Computed values

Compound, Symmetry, Theory, Calculated electronic band gap [eV], experiment
Ag2S, P21/c, DFT-PBEsol, 0.77, band gap = 1.0 eV (diffuse reflectance spectroscopy)
Ba2CoSbO6, I4/mmm, r2SCAN+U, 1.49, -
AgInF4, I41/amd, hybrid DFT (HSE06), 2.26, -
PaOF3, R32, hybrid DFT (HSE06), 5.53, -
RhP3H6, "R-3c, #167", hybrid DFT (HSE06), 1.74, -
LiScAs2O7, C2, hybrid DFT (HSE06), 5.90, -
Cs2C7N10, P1, hybrid DFT (HSE06), 3.35, -
Zr4NiPd, "I422, #97", DFT (r2SCAN), 0.00, -
Na2LiScO2(N3)2, Cm, r2SCANh, 4.52, -
MnNb2S4, "Pnnm, #58", HSE06+D3, 1.02, -
BeAl2SiP4, Pc, hybrid DFT (HSE06), 2.09, -
Cs5AuAs2, "R-3m, #166", hybrid DFT (HSE06), 1.39, -
MnRu3C, "Pm-3m, #221", DFT-PBE, 0.00, -
LiCaAl3N4, I41/a, r2SCAN+rVV10, 3.52, -
CaSn(BO3)2, "R-3, #148", r2SCANh, 5.76, -
Li2InGaTe4, I-4, HSEsol, 2.47, -